Compound  Space group  Functional  Calculated bandgap [eV]  observed
rhombohedral Fe2P  R-3m, rhombohedral  r2SCAN meta-GGA  0.0  Fe2P (P-62m): band gap 0 eV (metallic, no gap)